Simulation summary

Ag₃VTe₄ (P4̄3m); LDA; cell volume per atom 29.0 Å³ per atom
ScNiF₆ (R3̄); PBEsol; near-Fermi-level density of states (DOS, window half-width ≈ 0.2 eV) 0.542 states/eV per atom; spin polarization around the Fermi energy 99.99 %; maximum spin magnetic moment on a single atom 0.804 μ_B
HfPt₂S₅Se (P3m1); r2SCAN+D3(BJ) (remark: without LO-TO splitting); maximum zone-center phonon frequency (no LO-TO splitting) 342 cm-1
Fe₂InB₂ (Cmmm), on the lattice of Fe2AlB2; MACE-MPA-0 (machine-learned potential) (remark: without LO-TO splitting); maximum zone-center phonon frequency (no LO-TO splitting) 1067 cm-1
half-Heusler LiAlSn; PET-MAD-S 1.6 (machine-learned potential); formation energy -0.23 eV atom⁻¹
Li2ScTlS2Se2 (P1), -1.5% uniaxial strain along [010]; GW (G0W0 from r2SCAN); calculated band-gap energy 3.04 eV
cubic SrTiO3 (Pm-3m), +2.25% shear strain between [110] and [001]; PBEsol; wavenumber of the lowest-lying optical phonon at the Brillouin zone centre (negative if imaginary) -92.35 cm-1; mean clamped-ion dielectric constant 6.313; isotropically averaged refractive index n(λ → ∞) 2.513 [measured: unstrained SrTiO3 (Pm-3m): electronic permittivity 5.8 (powder, infrared reflectivity fit), refractive index 2.402 (at 600 nm, minimum deviation in a prism)]
Ag2NiAl3 (P4/mmm); HSE12s (remark: without LO-TO splitting); maximum zone-center phonon frequency (no LO-TO splitting) 332 cm-1
In₂B₃As₂Sb₃ (R3m); r2SCAN; formation energy 0.23 eV atom⁻¹
LiMgSeI (R3m); PBEsol; cell volume per atom 28.4 Å³ per atom
Ag2HgGeS3Te (Cm), +3% biaxial strain in the (001) plane; r2SCAN; strain energy E_s 5.916 meV per atom; avg. in-plane stress (+ = tension) 1.225 GPa
PtSiS₃ (C2/m); LDA; calculated lowest direct bandgap 1.569 eV
VCrTi₂Ta₂C₆ (C2); AM05; near-Fermi-level density of states (DOS, window half-width ≈ 0.4 eV) 0.467 states/eV per atom; spin polarization around the Fermi energy 9.08 %; maximum spin magnetic moment on a single atom 1.322 μ_B
BaB₂HfO₆ (R3̄), -1% uniaxial strain along [11-20]; HSE06; c-axis lattice parameter 17.29 Å; mass density 5.497 g/cc; average nearest-neighbour interatomic distance 1.579 Å; shortest B–X distance (X in the first shell) 1.368 Å; distance from B to its farthest first-shell neighbor 1.370 Å; average transverse strain 0.406 %
Li₂HfZnIn₂ (I4mm); r2SCAN; mass density 7.502 g/cc; average nearest-neighbour interatomic distance 2.797 Å; unit-cell edge length a 4.530 Å; c-axis lattice parameter 21.03 Å; average distance d_avg from Zn to the 8 nearest atoms 2.818 Å; average distance d_avg from In to the 8 nearest atoms 2.893 Å
NaZrAsO₅ (C2/c); HSE06 (remark: doubtful); hole conductivity effective mass (directional harmonic mean) 0.792 m0